Simulation summary

According to SCAN, the titanium antimonide Ti₂Sb (space group No. 194) has a density of states N(E) averaged over approximately EF ± 0.2 eV of 1.192 states/eV per atom. In experiments on unstrained Cr2Se3 (R-3), the ordered moment is 2.6 μB (for Cr, 6.5 K, quoted from the magnetic structure study of Adachi et al.). According to DFT (r2SCAN), rhombohedral Cr₂Se₃ (space group No. 148) (biaxially strained by -3% in the (0001) plane) has a density of states N(E) averaged over approximately EF ± 0.2 eV of 0.072 states/eV per atom, a spin polarisation near the Fermi level of 93.10 % and a maximum local spin moment of 3.186 Bohr magnetons. According to AM05, Sr₂Au₃ZnGa₄ intermetallic (space group No. 115) has a density of states N(E) averaged over approximately EF ± 0.2 eV of 0.435 states/eV per atom. According to optB88-vdW, NbMoN2 (space group R-3m) has a density of states N(E) averaged over approximately EF ± 0.2 eV of 0.704 states/eV per atom and a mean Fermi velocity ⟨vF⟩ of 4.988 10⁵ m/s. At the DFT (PBEsol) level, ordered In₀.₇₅Ga₀.₂₅As₀.₇₅Sb₀.₂₅ (space group No. 123) shows a density of states N(E) averaged over approximately EF ± 0.2 eV of 0.539 states/eV per atom. According to PBEsol+SOC, TaIr2 (space group Fd-3m) has a density of states N(E) averaged over approximately EF ± 0.2 eV of 1.009 states/eV per atom. At the DFT (PBEsol) level, CuZn₅ intermetallic (space group No. 65) shows a density of states N(E) averaged over approximately EF ± 0.2 eV of 0.295 states/eV per atom. According to DFT (PBEsol), Nb₂AuAl intermetallic (space group No. 139) has a density of states N(E) averaged over approximately EF ± 0.2 eV of 0.710 states/eV per atom, a mean Fermi velocity ⟨vF⟩ of 4.127 10⁵ m/s, a Hill shear modulus of 45.86 GPa, a Hill Young's modulus EH of 126.8 GPa, an elastic constant C11 of 208.1 GPa and an elastic constant C12 of 200.7 GPa. According to DFT (PBEsol), the tantalum tungsten boride Ta₃WB₃ (space group No. 160) (pressurized to 6 GPa) has a density of states N(E) averaged over approximately EF ± 0.2 eV of 0.416 states/eV per atom. According to DFT (PBEsol), Ti₂Ag₅ intermetallic (space group No. 139) (+0.75% [100] uniaxial strain) has a density of states N(E) averaged over approximately EF ± 0.2 eV of 0.440 states/eV per atom, a strain energy of 0.230 meV per atom and a uniaxial stress (+ tensile, − compressive) of 0.694 GPa. At the HSE12 level, LiAg4 (space group Immm) shows a density of states N(E) averaged over approximately EF ± 0.2 eV of 0.215 states/eV per atom. At the r²SCAN+SOC level, W₃Au intermetallic (space group No. 223) (-0.8% [111] uniaxial strain) (remark: doubtful) shows a density of states N(E) averaged over approximately EF ± 0.2 eV of 0.643 states/eV per atom. According to DFT (r2SCAN), BiIn₂Ni₂Au₂Sb (space group No. 6) has a density of states N(E) averaged over approximately EF ± 0.2 eV of 0.504 states/eV per atom. According to DFT (PBEsol), HgGe₂SnS₄ (space group No. 65) has a density of states N(E) averaged over approximately EF ± 0.2 eV of 0.170 states/eV per atom. According to HSE12s, Zr₂Sn intermetallic (space group No. 129) (in the unit cell of Zr₂Ge) has a density of states N(E) averaged over approximately EF ± 0.2 eV of 0.524 states/eV per atom. According to hybrid DFT (HSE06), ZrAu₃ intermetallic (space group No. 59) (biaxially strained by -1.5% in the (010) plane) has a density of states N(E) averaged over approximately EF ± 0.2 eV of 0.381 states/eV per atom, a strain energy of 4.928 meV per atom and a mean in-plane stress (negative in compression) of -2.859 GPa. According to vdW-DF-cx, ordered Ta₀.₅Nb₀.₅W (space group No. 47) (biaxially strained by +3% in the (001) plane) has a density of states N(E) averaged over approximately EF ± 0.2 eV of 0.675 states/eV per atom, a mean Fermi velocity ⟨vF⟩ of 6.747 10⁵ m/s, a strain energy of 27.68 meV per atom and a mean in-plane stress (negative in compression) of 9.044 GPa. According to DFT (PBEsol), ScNbCo₄ intermetallic (space group No. 216) has a density of states N(E) averaged over approximately EF ± 0.2 eV of 1.272 states/eV per atom. At the DFT (PBEsol) level, the hafnium tungsten zirconium carbide HfWZr₂C₄ (space group No. 166) shows a density of states N(E) averaged over approximately EF ± 0.2 eV of 0.236 states/eV per atom. According to r²SCAN+SOC, ordered LaPd₂Ga₀.₅Al₁.₅ (space group No. 115) (-1.2% [001] uniaxial strain) has a density of states N(E) averaged over approximately EF ± 0.2 eV of 0.600 states/eV per atom, a strain energy of 0.278 meV per atom and a uniaxial stress (+ tensile, − compressive) of -0.571 GPa. According to DFT (r2SCAN), the strontium tungsten silver oxide Sr₂WAgO₆ (space group No. 12) (+3.6% strain along [001], no Poisson relaxation) has a density of states N(E) averaged over approximately EF ± 0.2 eV of 0.331 states/eV per atom, a strain energy of 11.32 meV per atom and a uniaxial stress (+ tensile, − compressive) of 7.328 GPa. At the DFT (PBEsol) level, Np (space group No. 129) (biaxially strained by +1% in the (001) plane) shows a density of states N(E) averaged over approximately EF ± 0.2 eV of 2.236 states/eV per atom, a mean Fermi velocity ⟨vF⟩ of 2.059 10⁵ m/s and a mean in-plane stress (negative in compression) of 4.745 GPa. At the MS2 level, the ytterbium palladium boride YbPd₃B₂ (space group No. 191) shows a density of states N(E) averaged over approximately EF ± 0.2 eV of 0.332 states/eV per atom. At the TM level, B1 TiC (+1% [110] uniaxial strain) shows a density of states N(E) averaged over approximately EF ± 0.2 eV of 0.145 states/eV per atom, a strain energy of 1.248 meV per atom and a uniaxial stress (+ tensile, − compressive) of 4.344 GPa.